Simulation summary

C4H12Br6O4Ta2 (P-1), pressure: 0.5 GPa by HSE06+D3(BJ) (remark: doubtful) -> orientationally averaged effective hole mass (harmonic average) 4.889 m0
Sr3Ga3Ge2TaO14 (P321) by r2SCAN (remark: doubtful) -> orientationally averaged effective hole mass (harmonic average) 3.285 m0
YAlGeO5 (Pbam), +4.5% biaxial (010) strain at constant perpendicular cell length by r2SCAN (remark: doubtful) -> orientationally averaged effective hole mass (harmonic average) 3.908 m0
MgIn2Se2Te2 (C2), biaxial ε_∥ = -3.6%, (001) plane by LDA -> orientationally averaged effective hole mass (harmonic average) 0.200 m0
CCl2F3I (Cmce), +2.4% axial strain along [001] at fixed cross-section by rVV10 -> orientationally averaged effective hole mass (harmonic average) 1.322 m0, strain-induced change in total energy 0.704 meV/atom, uniaxial stress (+ tensile, − compressive) 0.452 GPa
CH4 (I-43m), pressure: 0.5 GPa by non-SCC DFTB+LJ (tight binding) (remark: doubtful) -> orientationally averaged effective hole mass (harmonic average) 9.075 m0
Ba2SrP2O8 (R-3m) by PBEsol -> orientationally averaged effective hole mass (harmonic average) 2.119 m0
2H-WSe2 (P63/mmc), under +1.12% shear between [1-100] and [11-20] by rev-vdW-DF2 -> orientationally averaged effective hole mass (harmonic average) 0.897 m0, median energy of optical excitations 4.001 eV, strain-induced change in total energy 0.618 meV/atom, stress in shear 0.859 GPa; vs experimental value: WSe2 (monolayer, P63/mmc): hole mass 0.45 m_e (monolayer, temperature dependence of Shubnikov-de Haas oscillation amplitude)
CIN (P4/nmm) by OFR2 (remark: doubtful) -> orientationally averaged effective hole mass (harmonic average) 2.009 m0
Ca2ZnS3 (P-3m1) by LDA+U -> orientationally averaged effective hole mass (harmonic average) 0.510 m0
Li2CN2 (I4/mmm), +1% biaxial (001) strain at constant perpendicular cell length by LDA -> orientationally averaged effective hole mass (harmonic average) 1.056 m0, strain-induced change in total energy 0.191 meV/atom, half-trace of the in-plane stress tensor (compression negative) 1.028 GPa
CSe2 (P42/mnm) by HSE06+D3 (remark: doubtful) -> orientationally averaged effective hole mass (harmonic average) 0.933 m0
Be2Mg3Se2Te3 (R3m), biaxial ε_∥ = +2%, (0001) plane by PBEsol -> orientationally averaged effective hole mass (harmonic average) 0.452 m0, strain-induced change in total energy 5.100 meV/atom, half-trace of the in-plane stress tensor (compression negative) 1.556 GPa
Ni3ZnO7 (R-3) by r2SCAN (remark: doubtful) -> orientationally averaged effective hole mass (harmonic average) 5.508 m0
Lu2S3 (Pnma), -1% uniaxial strain along [001] by PBEsol -> orientationally averaged effective hole mass (harmonic average) 0.538 m0, strain-induced change in total energy 0.605 meV/atom, uniaxial stress (+ tensile, − compressive) -0.879 GPa
C14H8Se2 (P21/c) by r2SCAN+D4 -> orientationally averaged effective hole mass (harmonic average) 3.362 m0
C6H2Br2N2O (P212121), pressure: 2 GPa by r2SCAN+rVV10 (remark: doubtful) -> orientationally averaged effective hole mass (harmonic average) 5.527 m0
CS2 (P42/mnm) by HLE16 (remark: doubtful) -> orientationally averaged effective hole mass (harmonic average) 1.530 m0
PbLaAlS4 (P21/m) by PBEsol (remark: doubtful) -> orientationally averaged effective hole mass (harmonic average) 0.792 m0
BaSc2HfO6 (P4/mmm) by PBEsol (remark: doubtful) -> orientationally averaged effective hole mass (harmonic average) 0.992 m0
C16H4Cl4N4 (P-1), pressure: 6 GPa by r2SCAN+D3(BJ) (remark: doubtful) -> orientationally averaged effective hole mass (harmonic average) 2.282 m0
SnClI (Pnma) by r2SCAN+rVV10 (remark: doubtful) -> orientationally averaged effective hole mass (harmonic average) 0.642 m0
CFN (Imm2), pressure: 2 GPa by LDA -> orientationally averaged effective hole mass (harmonic average) 2.333 m0
K2NbVS4 (P-6m2) by LDA (remark: doubtful: the gap is so narrow that the bands may be inverted) -> orientationally averaged effective hole mass (harmonic average) 0.615 m0
MgC2 (C2/m) by PBEsol -> orientationally averaged effective hole mass (harmonic average) 1.429 m0
BaZrSn2O6 (P4mm) by OFR2 -> orientationally averaged effective hole mass (harmonic average) 1.894 m0
Y2Si2O7 (Fd-3m), +1% axial strain along [110] at fixed cross-section by SCAN (remark: doubtful) -> orientationally averaged effective hole mass (harmonic average) 1.505 m0
wurtz-kesterite Cu2ZnSiS4, -1.5% [100] uniaxial strain by PBEsol -> orientationally averaged effective hole mass (harmonic average) 0.682 m0, strain-induced change in total energy 1.936 meV/atom, uniaxial stress (+ tensile, − compressive) -2.271 GPa
Ca8Bi3SbO2 (Amm2) by PBEsol -> orientationally averaged effective hole mass (harmonic average) 0.195 m0
HgBr (I4/mmm) by r2SCAN+rVV10 -> orientationally averaged effective hole mass (harmonic average) 0.707 m0
InAl3As2P2 (Pm), in the GaAl3As2P2 lattice by LAK -> orientationally averaged effective hole mass (harmonic average) 0.336 m0
C6H12N2PdS4 (P-1), pressure: 1.5 GPa by EV93 -> orientationally averaged effective hole mass (harmonic average) 2.765 m0